| Crystal | Space group | Case | Theory | Remark | Result | observed |
|---|---|---|---|---|---|---|
| cubic barium zirconium oxide | - | - | vdW-DF2 | - | rigidity modulus μ of the isotropic aggregate 88.4 GPa; aggregate Young's modulus 219 GPa; Poisson's ratio of a randomly oriented polycrystal 0.241; elastic stiffness constant C11 269 GPa; elastic stiffness constant C12 77.0 GPa; elastic stiffness constant C13 77.0 GPa | shear modulus = 103 GPa, Young's modulus = 243 GPa, Poisson's ratio = 0.237 (polycrystal, 96% dense, 298 K) |
| InF3 | R-3c | on the r2SCAN structure | RPA | from fcc In | heat of formation -2.69 eV/atom | formation enthalpy = -1189 kJ/mol |
| triclinic Nb2 S11 Tl4 | No. 2 | - | r2SCAN+rVV10 | - | energy required to separate the solid into free neutral atoms 4.00 eV/atom | - |
| orthorhombic BaV₂O₆·H₂O | No. 19 | - | r2SCAN+rVV10 | - | elastic stiffness constant C33 36.7 GPa; elastic stiffness constant C44 20.4 GPa; elastic stiffness constant C66 27.9 GPa | - |
| erbium ferrite orthoferrite | - | - | revPBE | - | atomic volume 11.5 A^3/atom | volume = 11.15 Å³/atom (diffraction) |
| monoclinic Ba1 S2 Sn1 | No. 14 | - | DFT-PBE | - | atomic volume 30.4 A^3/atom | volume = 28.57 Å³/atom (diffraction) |
| rutile SnO2 | P42/mnm | - | HSEsol | the highest polar mode's | long-wavelength transverse optical (TO) phonon frequency 617 cm⁻¹ | - |
| LBO (LBO) | - | - | hybrid DFT (HSE06) | - | lattice parameter along the a axis 8.428 angstrom; cell parameter along the b axis 7.339 angstrom; unit-cell parameter c 5.196 angstrom | a = 8.452, b = 7.387, c = 5.202 Å (148 K, diffraction, on the paper's own axes) |